Simulation summary

Compound	Space group	Case	Method	V/N [Å3/atom]	expt.
orthorhombic FeCoB	#46	-	MACE-MPA-0 (machine-learned potential)	8.8	-
orthorhombic CaMgSi (calcium magnesium silicide)	#62	-	DFT (r2SCAN)	22.8	volume 22.68 Å³/atom (100 K, diffraction)
tetragonal Al$_2$CuPtNi$_2$	#115	at p = 5 GPa	PET-OMat-S (machine-learned potential)	14.9	-
orthorhombic AgCuHg$_2$Na$_{12}$O$_8$	#38	-	MACE-MPA-0 (machine-learned potential)	18.8	-
tetragonal NbO$_2$ (niobium dioxide)	#141	uniaxial [110] strain of -1%	DFT (r2SCAN)	11.8	unstrained NbO2 (I41/a): volume 11.71 Å³/atom (diffraction)
rhombohedral Al$_2$PAs	#160	-	DFT (PBEsol)	21.7	-
trigonal Ga$_2$TeSe	#156	-	MACE-MPA-0+D3(BJ) (machine-learned potential)	26.9	-
zinc-blende SiGe	F-43m	-	DFT (LDA)	20.6	-
monoclinic NbTaS$_5$	#10	-	DFT (PBEsol)	25.6	-
YCuSe2	P21/c	-1.5% biaxial strain in the (100) plane	PET-OMat-S+D3(BJ) (machine-learned potential)	19.9	-
tetragonal Lu$_2$AgGe$_2$	#127	-	DFT (PBEsol)	19.7	-
trigonal Sc$_3$Ga$_5$N$_8$	#156	-	r²SCAN+SOC	12.5	-
trigonal Al$_2$GaAs$_3$	#156	-	PBE+D3(BJ)	22.9	-
orthorhombic PtZrGe$_2$	#26	-	PET-OMat-S (machine-learned potential)	18.3	-
trigonal Mo$_2$Nb$_2$CN$_3$	#156	-	rev-vdW-DF2	10.6	-
ζ-Fe2N-type ditungsten carbide	-	-	AM05	12.2	-
trigonal V$_2$CaAs$_2$	#164	+1.5% isotropic strain within the (0001) plane	DFT (LDA)	18.8	-
tetragonal GeSi$_2$	#119	uniaxial [001] strain of -1%	PET-OMAD-S (machine-learned potential)	20.7	-
orthorhombic Al$_5$P$_2$As$_2$Sb	#44	-	GFN1-xTB (tight binding)	22.2	-
tetragonal LaTaO$_4$ (lanthanum tantalate)	#119	uniaxial [110] strain of +0.5%	PET-MAD-S 1.6 (machine-learned potential)	16.2	unstrained LaTaO4 (Cmc21): volume 13.70 Å³/atom (diffraction)
cubic Li$_3$OCl (lithium oxychloride)	#221	-	DFT (r2SCAN)	11.4	-
orthorhombic Nb$_2$ZrHfO$_8$	#25	+0.5% isotropic strain within the (001) plane	DFT (PBEsol)	10.7	-
Pd	I4/mmm	-	SevenNet-l3i5 (machine-learned potential)	15.7	Pd (Fm-3m): volume 14.75 Å³/atom (diffraction)
monoclinic ScTaO$_4$ (scandium tantalate)	#7	at p = 3 GPa	vdW-DF-C09	10.5	-
ScInN2	I41/amd	-	DFT (PBEsol)	11.9	-
monoclinic Zn$_3$MgS$_2$Se$_2$	#8	-	DFT (LDA)	21.4	-
tetragonal AlGaNi$_6$	#123	at p = 4.5 GPa	DFT (PBEsol)	10.7	-
CsPbBr3	Amm2	+2.4% uniaxial strain along [010]	PET-OMat-S (machine-learned potential)	42.8	unstrained CsPbBr3 (Pnma): volume 39.66 Å³/atom (293 K, diffraction)
rhombohedral Co$_9$MoTa$_2$	#160	+1.6% isotropic strain within the (0001) plane	MACE-MPA-0 (machine-learned potential)	12.2	-
rhombohedral CdPbTe$_2$	#166	uniaxial [0001] strain of -1.2%	DFT (LDA)	29.0	-
tetragonal PtRuMn$_6$N$_2$	#123	-2% isotropic strain within the (110) plane	SevenNet-0 (machine-learned potential)	11.0	-
full-Heusler MnNi$_2$Ge	-	-	DFT (PBE)	12.2	-